DFT results

carbon in Fd-3m by HSEsol -> maximum Gamma-point phonon wavenumber with the LO-TO correction 1382 cm-1 [observed: zone-centre LO phonon = 1330 cm⁻¹ (diamond)]
calcium gallate in Pna2_1, structure relaxed with r2SCAN+D4 by r2SCAN -> ε∞ 3.30
B1 silver bromide by LAK -> shear modulus (isotropic average) 10.2 GPa, polycrystalline Young's modulus E 28.3 GPa, ν_iso 0.388, c11 57.4 GPa, c12 34.4 GPa, c13 34.4 GPa [observed: shear modulus = 9 GPa (rocksalt), Young's modulus = 24.7 GPa, Poisson's ratio = 0.401 (isotropic-solid value), C11 = 56.3 GPa (bromyrite, single crystal, 299 K), C12 = 33 GPa (single crystal, 293 K, ultrasonic)]
NbS2Cl2 in C2/m by r²SCAN-L -> formation energy -1.20 eV per atom
boron antimonide in F-43m, based on the r2SCAN crystal structure by r²SCAN0 -> theoretical min. direct gap 4.25 eV
RbY(TeO3)2 in Pnma by vdW-DF3-opt2 -> formation energy -2.03 eV per atom
Bi2Ga4O9 in Pbam by revPBE+D3 -> shear modulus (isotropic average) 51.1 GPa, polycrystalline Young's modulus E 129 GPa, ν_iso 0.261, c11 119 GPa, c12 66.0 GPa, c13 52.6 GPa
cadmoindite (cadmium indium sulfide) by BLYP -> lattice constant a 11.230 Å [observed: a = 10.854 Å (powder X-ray diffraction)]
rutile tin dioxide by r²SCAN0 -> atomic volume 11.8 Å³/atom [observed: volume = 11.91 Å³/atom (diffraction)]
rocksalt europium selenide by rev-vdW-DF2 -> lattice constant a 6.045 Å [observed: a = 6.19 Å (NaCl type, 298 K)]
CsCl-type RhGa by revPBE+D3 -> atomic volume 13.3 Å³/atom [observed: volume = 13.55 Å³/atom (diffraction)]
iron orthogermanate in Fd-3m by r²SCANh -> theoretical min. direct gap 1.57 eV [observed: optical gap = 2.3 eV (spinel, single crystal, approximate, optical absorption edge)]
potassium trimolybdate in C2/c by PBE+U (remark: of the electrons alone, at long wavelengths) -> real part of the refractive index 1.75, linear birefringence 0.0995
chalcopyrite ZnSnAs2 in I-42d by LDA -> B0 66 GPa
cerium copper silicide CeCu2Si2 in I4/mmm by r²SCAN+D4 -> Ce spin magnetic moment ms 0.78 μB [observed: ordered moment = 0.1 μB (ThCr2Si2 type, for Ce, incommensurate spin-density-wave order, neutron diffraction)]
europium indium phosphide Eu3In2P4 in Pnnm by optB88-vdW -> formation energy -0.94 eV per atom